First-principles data

## CaUSi₄ [I-4m2], superlattice, 1/1 stacking
optB86b-vdW results
D(E) averaged from about 0.4 eV below to about 0.4 eV above EF: 1.157 states/eV per atom
spin polarisation near the Fermi level: 36.40 %
largest local spin magnetic moment μ_spin: 1.734 μB

## Ti2TaWMo2Co2 [Pmm2], 2 + 2 superlattice
GGA-PBEsol results
D(E) averaged from about 0.4 eV below to about 0.4 eV above EF: 1.058 states/eV per atom
spin polarisation near the Fermi level: 5.16 %
largest local spin magnetic moment μ_spin: 0.826 μB

## CoPdPt₆Si₄ [Pm]
r²SCAN results
D(E) averaged from about 0.4 eV below to about 0.4 eV above EF: 0.315 states/eV per atom

## ZrTiTa2V4Ge4 [Pmm2], 2 + 2 superlattice
PET-OMat-S (machine-learned potential) results
mean atomic volume: 15.7 Å³ per atom

## VAgAu [Cm], superlattice, 1/1 stacking
r²SCAN results
density: 12.09 g/cc
mean nearest-neighbour (NN) spacing: 2.522 angstrom
a: 4.968 angstrom
unit-cell parameter b: 8.476 angstrom
lattice parameter c: 4.996 angstrom
β angle of the conventional unit cell: 111.7 deg

## Cr₂CoB₂ [Immm]
GGA-PBEsol results
computed energy band gap: 0.00 eV

## ZrCd₆ [Fm-3m]
PET-MAD-S 1.6 (machine-learned potential) results
formation enthalpy: 0.02 eV atom⁻¹

## MgZnSn₂Sb₄ [P222₁], superlattice, 2/2 stacking
HSE results
formation enthalpy: -0.16 eV atom⁻¹

## Yb2Eu2Bi2O [I4/mmm], 1 + 1 superlattice
r²SCAN results
remark: 4f moments left out
D(E) averaged from about 0.4 eV below to about 0.4 eV above EF: 1.499 states/eV per atom
spin polarisation near the Fermi level: 99.05 %
largest local spin magnetic moment μ_spin: 6.564 μB

## Ti4Ni3Pt3 [Amm2], 1 + 1 superlattice
MACE-MPA-0 (machine-learned potential) results
formation enthalpy: -0.65 eV atom⁻¹

## Cu3Ti-type Cu₃Sn
r²SCAN results
mean atomic volume: 14.0 Å³ per atom
expt.: volume 14.05 Å³/atom (diffraction)

## CdTiAl₂ [P4/mmm]
GGA-PBEsol results
mean atomic volume: 16.5 Å³ per atom

## Cs₂MnCdBr₆ [P-6m2], superlattice, 2/2 stacking
GGA-PBEsol results
remark: not the ground state; doubtful
mh* (harmonic average over directions): 1.558 m₀

## Sr₂LiAgIn₄Sn₂ [Aem2], superlattice, 2/2 stacking
PET-OMat-S (machine-learned potential) results
mean atomic volume: 27.5 Å³ per atom

## Pb₂Bi₂S₅, 2D slab, double layer, interlayer rotation 180°, S over a subsurface S site
TASK results
IP: 6.35 eV

## InSn [P-3m1], superlattice, 4/4 stacking
LDA results
mean atomic volume: 25.4 Å³ per atom

## MnVFeSi [F-43m], superlattice, 1/1 stacking
rMS-RPBEl results
remark: not the ground state; doubtful: it includes the strain energy of another functional's geometry
formation enthalpy: -0.29 eV atom⁻¹

## NiAs-type AlAs [P63/mmc]
r²SCAN results
incompressibility: 93 GPa
expt.: bulk modulus 73 GPa (NiAs type, high-pressure phase, extrapolated to zero pressure, EDXD)

## BaPt₂BiSb [P2₁/m]
GGA-PBEsol results
mean atomic volume: 24.6 Å³ per atom

## KO [Cmce]
r²SCAN results
mean atomic volume: 18.9 Å³ per atom
expt.: volume 19.10 Å³/atom (diffraction)

## Fe₃Pd₄Ni [I4/mmm]
GGA-PBEsol results
incompressibility: 199 GPa

## Co₂Ni₂In₂BiSb [Pm], superlattice, 1/1 stacking
rMGGAC results
D(E) averaged from about 0.4 eV below to about 0.4 eV above EF: 0.650 states/eV per atom

## TaNbB4 [P6/mmm], 1 + 1 superlattice
HSE results
incompressibility: 317 GPa

## Cu₄Ge₂TeSSe₄ [Cm], superlattice, 2/2 stacking
HSE results
remark: doubtful: differences from other cells or methods may come from unequal k-meshes, smearings or other settings
strong-absorption onset (α = 10 μm⁻¹): 1.475 eV

## Cr₆CuPt [P-4m2], superlattice, 2/2 stacking
GGA-PBEsol results
mean atomic volume: 11.8 Å³ per atom

## rutile GeO2 [P42/mnm]
GGA-PBEsol results
isotropic shear modulus μ (Hill approximation): 133.4 GPa
E_VRH: 335.4 GPa
elastic constant C11: 296.0 GPa
elastic constant C13: 166.9 GPa
elastic constant C33: 533.4 GPa
elastic constant C44: 142.2 GPa
expt.: shear modulus 150 GPa (tetragonal), Young's modulus 378 GPa (tetragonal, isotropic average), C11 337.2 GPa (rutile structure, 298 K), C13 187.4 GPa (rutile structure, 298 K), C33 599.4 GPa (rutile structure, 298 K), C44 161.5 GPa (rutile structure, 298 K)

## Mn₂Ir₅Rh₅ [Pmmm], superlattice, 1/1 stacking
r²SCAN results
net spin moment: 0.36 μB per atom

## MgZrCo₂Ni₂ [P-4m2], superlattice, 2/2 stacking
PET-OMat-S (machine-learned potential) results
mean atomic volume: 13.4 Å³ per atom

## YCu₃AsP [P-3m1], superlattice, 2/2 stacking
LDA results
formation enthalpy: -0.58 eV atom⁻¹

## Na2TiAlTe4 [P-3m1], 1 + 1 superlattice
vdW-DF2 results
net spin moment: 0.12 μB per atom

## Al₂Ga₂Se₃STe₂ [Pm], superlattice, 2/2 stacking
MS2 results
remark: doubtful: it includes the strain energy of another functional's geometry
formation enthalpy: -0.70 eV atom⁻¹

## HfZrTiN [Cm], superlattice, 1/1 stacking
GGA-PBEsol results
formation enthalpy: -1.01 eV atom⁻¹